DFT results

HSE12 gives NaAlSnTeSe3 in P1 a theoretical smallest direct gap of 3.136 eV.

hybrid DFT (HSE06) gives BaNb2O6 in C2/m a theoretical smallest direct gap of 5.214 eV. In the lab, BaNb2O6 (C2221) shows a band gap of 3.77 eV (powder, diffuse reflectance).